Calculated properties

Fe2AlB2 (Cmmm), +1% biaxial strain in the (100) plane, other dimensions held / SevenNet-l3i5 (machine-learned potential) / energy difference ΔE with respect to the unstrained lattice 1.982 meV per atom / avg. in-plane stress (+ = tension) 3.466 GPa
tetragonal Hg₃S₂Te (No. 139) / LDA / formation enthalpy -0.10 eV/atom
rhombohedral Au₂CdMnCl₆ (No. 146) / MACE-MPA-0 (machine-learned potential) (remark: doubtful: it relaxed to a cell whose proportions differ from the given one's by over 8%) / formation enthalpy -0.77 eV/atom
tetragonal Pb₂HfNbO₆ (No. 123), -0.75% biaxial strain in the (001) plane / GGA-PBEsol / strain perpendicular to the (001) plane 0.485 %
AgIn5Se8 (F-43m) / GGA-PBEsol / electronic density of states near the Fermi level (within about 0.4 eV) 0.271 states/eV per atom
TaSi3C2Ge2 (P3m1) / LDA / electronic density of states near the Fermi level (within about 0.2 eV) 0.416 states/eV per atom
Ti4CrC5 (R-3m) / LAK / electronic density of states near the Fermi level (within about 0.2 eV) 0.243 states/eV per atom / spin polarisation near the Fermi level 49.65 % / maximum local spin moment 2.096 μB
rhombohedral alumina (No. 160), -3% biaxial strain in the (0001) plane, other dimensions held / rigid-ion Morse (force field) / energy difference ΔE with respect to the unstrained lattice 35.05 meV per atom / avg. in-plane stress (+ = tension) -22.93 GPa
rhombohedral YLuO₃ (No. 155) / MACE-MPA-0+D3(BJ) (machine-learned potential) / C44 72.90 GPa / polycrystalline Poisson's ratio ν (Hill average) 0.298 / longitudinal sound velocity vl (polycrystalline) 5.716 km/s / transverse wave speed cT in a polycrystalline solid 3.065 km/s / ΘD (elastic) 422.9 K
NaO (P-62m) / GGA-PBEsol / volume per atom 12.3 Å^3/atom [experimental value: volume 12.48 Å³/atom (diffraction)]
NaCl-type scandium monosulfide / BLYP (remark: without LO-TO splitting) / highest optical phonon frequency at Γ 268 1/cm
BiSbSe3 (R3m) / PET-MAD-S 1.6+D3(BJ) (machine-learned potential) (remark: without LO-TO splitting) / highest optical phonon frequency at Γ 203 1/cm
trigonal W₂SSe₃ (No. 156) / HSE06@PBE / computed direct gap Eg,dir 1.861 eV
cubic Li₂PdIn (No. 216), -1% uniaxial strain along [111] / RPBE / volume per atom 17.2 Å^3/atom
orthorhombic Si₃Ge₅ (No. 25) / PET-OMat-S (machine-learned potential) / lowest Γ-point phonon frequency excluding acoustic modes (imaginary reported as negative) 82.53 1/cm
LiSrGaP2 (I-4m2) / GGA-PBE / computed direct gap Eg,dir 0.875 eV
monoclinic Sb₄AlGaN₆ (No. 8) / r²SCAN (remark: doubtful) / harmonic mean of the directional hole effective masses 1.784 m_0
CsLaAsCl (R3m) / GGA-PBEsol / conduction-band effective mass 0.77 m_0
orthorhombic AgCu₃Ni₂Sn₂ (No. 38), at 12 GPa / GGA-PBE / volume per atom 13.6 Å^3/atom
monoclinic Ge₂SSe (No. 11), +4.5% shear strain between [100] and [010] / rev-vdW-DF2 / conduction-band effective mass 0.24 m_0
monoclinic Lu₂GaAlO₆ (No. 12) / MACE-MPA-0 (machine-learned potential) / polycrystalline shear modulus in the Voigt-Reuss-Hill approximation 83.17 GPa / Hill-averaged Young's modulus 215.7 GPa / polycrystalline Poisson's ratio ν (Hill average) 0.297 / longitudinal sound velocity vl (polycrystalline) 5.981 km/s / transverse wave speed cT in a polycrystalline solid 3.215 km/s / ΘD (elastic) 477.7 K
tetragonal Ti₂CdSi (No. 139) / GGA-PBEsol / density 6.171 g/cm³ / ⟨dNN⟩ 2.741 Å / unit cell dimension a 8.014 Å / c 7.919 Å
Hf2Fe4InAs (R-3m) / MACE-MPA-0 (machine-learned potential) / volume per atom 14.4 Å^3/atom
monoclinic MgHfSi₂O₇ (No. 5), -1.2% biaxial strain in the (010) plane / r2SCAN+D3(BJ)-ATM / harmonic mean of the directional hole effective masses 2.532 m_0 / energy difference ΔE with respect to the unstrained lattice 2.599 meV per atom / avg. in-plane stress (+ = tension) -3.107 GPa
monoclinic HfZrCl₄F₄ (No. 3) / GLLB-SC (remark: doubtful) / harmonic mean of the directional hole effective masses 2.251 m_0
orthorhombic WMoO₆ (No. 51), Pmma order with 67% unlike pairs / GGA-PBEsol / unit cell dimension a 7.496 Å / lattice constant b 3.768 Å / c 7.897 Å / density 5.595 g/cm³ / ⟨dNN⟩ 1.819 Å
trigonal In₂GaSb₃ (No. 156) / GGA-PBE / electronic density of states near the Fermi level (within about 0.2 eV) 0.029 states/eV per atom
ZnP2O6 (Cc), +1% uniaxial strain along [100] / GGA-PBEsol / volume per atom 13.5 Å^3/atom [experimental value: unstrained ZnP2O6 (Cc): volume 13.17 Å³/atom (293 K, diffraction)]
carbon, nanosheet, +4.8% biaxial strain in its plane / GGA-PBEsol / energy difference ΔE with respect to the unstrained lattice 140.5 meV per atom / avg. in-plane σ2D (tension > 0) 16.12 N/m
monoclinic ZrNbSi₂ (No. 11) / GGA-PBEsol / volume per atom 16.2 Å^3/atom
indium monotelluride, nanosheet / GGA-PBEsol / ⟨dNN⟩ 2.801 Å / z_max − z_min of the atomic positions 3.725 Å / unit cell dimension a 4.270 Å / lattice constant b 11.25 Å / ⟨dNN⟩ (Te site, 3-fold coordination) 2.853 Å
CdHgS2 (Cm), +1% uniaxial strain along [100], other dimensions held / HSE06@PBE / computed bandgap energy 1.14 eV